First-principles data

- Mg2Hg2SeS3 in Fmm2: DFT-PBEsol density 5.239 g/cm³, mean distance to the nearest neighbour 2.488 Å, lattice constant a 8.315 Å, lattice constant b 8.332 Å, lattice constant c 11.44 Å, mean distance from S to its 4 nearest neighbours 2.502 Å
- In₃PAsSb in Imm2: PBEsol+D3(BJ) calculated band gap 0.00 eV
- scheelite SrWO₄ in I4₁/a, neutral point defect Vac_Sr, calculated in a cell of 24 atoms: DFT-PBEsol net spin moment of the cell 2 μB, largest spin moment on one atom 0.158 μB
- YTaO₄(010) in P2/c, 10.7 Å thick film: PBE0@PBE calculated band gap 6.92 eV; vs lab value: YTaO4 (P2/c): optical gap 5.1 eV (at an unstated temperature, from absorption and luminescence, on a powder)
- SnSi₅(100) in I4̄m2, H-capped slab of thickness 4.0 Å: PET-MAD-S 1.6 (machine-learned potential) surface energy relative to the bulk and H2 molecules 0.255 J/m²
- MgS in P6₃mc, point defect Ag_Mg (site 1 of 2), 1 of 16 replaced: r²SCAN+rVV10 (remark: doubtful: it includes the strain energy of another functional's geometry) substitution energy 4.24 eV
- SrAl2Si2 in P-3m1, (10-11) surface, 13.0 Å film: SevenNet-l3i5 (machine-learned potential) surface energy 0.60 J/m2
- Na3Ba3BiP2 in P-6: PBE+D3(BJ) hole mass (harmonic mean over directions) 0.218 m_e
- FeNiB₂(110) in Amm2, 6.2 Å thick film: DFT-PBEsol density of states within about 0.2 eV of the Fermi level 0.536 states/eV per atom, spin polarisation near the Fermi level -7.89 %, largest spin moment on one atom 0.876 μB
- CdHg₂Zn₃Se₆(010) in Cm, 6.3 Å thick film: HSE06@PBE calculated smallest direct gap 2.061 eV
- Mg2Pb in P-3m1, (10-10) surface, 8.8 Å film: DFT-PBEsol calculated band gap 0.00 eV
- Al₂O₃(0001) in P3₁21, 11.0 Å thick film: DFT-r2SCAN (remark: doubtful: it includes the strain energy of another functional's geometry) surface energy 1.60 J/m2; vs lab value: Al2O3 (phase not stated): mean surface energy 0.905 J/m² (face)
- CaMg2Bi2 in P-3m1: DFT-PBEsol lattice constant a 4.735 Å, lattice constant c 7.592 Å, density 5.707 g/cm³, mean distance to the nearest neighbour 2.988 Å, shortest distance between two atoms 2.916 Å; vs lab value: a = 4.733, c = 7.678 Å (CaAl2Si2 type, trigonal, 300 K, neutron powder diffraction), density 5.8 g/cm³ (Al2CaSi2 type, direct density measurement)
- Ga2AlPAs2 in Pm, neutral As-on-Ga antisite (site 3 of 4), 24-atom cell, from the pure elements: DFT-PBEsol formation energy 2.09 eV
- CsBSe₃ in P2₁/c: DFT-PBEsol shortest distance between two atoms 2.038 Å
- IrCo₃Ni₂(101̄0) in P3̄m1, 6.6 Å thick film: DFT-PBEsol density of states within about 0.2 eV of the Fermi level 1.513 states/eV per atom, spin polarisation near the Fermi level -54.26 %, largest spin moment on one atom 1.876 μB
- W2Mo2Se6TeS in P3m1: GLLB-SC hole mass (harmonic mean over directions) 1.219 m_e
- WMo₂(001) in Cmcm, 6.7 Å thick film: DFT-PBEsol mean distance to the nearest neighbour 2.654 Å, distance between the film's outermost nuclei 4.289 Å, shortest distance between two atoms 2.651 Å
- GeSb₂SeTe₃ in R3m: WC (remark: doubtful: it includes the strain energy of another functional's geometry) formation energy -0.15 eV/atom
- L12 Au₃Ag in Pm3̄m, neutral point defect Vac_Au, calculated in a cell of 32 atoms: DFT-r2SCAN mean outward shift of the defect site's first shell of neighbours -0.050 Å, largest shift of a host atom 0.066 Å
- TiIrSi2 in P21/m: DFT-PBE density of states within about 0.2 eV of the Fermi level 0.527 states/eV per atom
- ordered CdS₀.₅Se₀.₅ in P3m1: LAK calculated widest gap near the Fermi level 1.515 eV, calculated gap between filled and empty levels 1.515 eV
- Ge4STe3 in Pm: DFT-r2SCAN lattice constant a 7.063 Å, lattice constant b 4.083 Å, lattice constant c 7.738 Å
- GeSi9 in I-4, P substituting for Si (site 1 of 3), 1 in 27: DFT-r2SCAN lattice constant a 8.603 Å, lattice constant c 5.448 Å, mean distance from the doped site to its 4 nearest neighbours 2.335 Å, change in volume per atom -0.890 %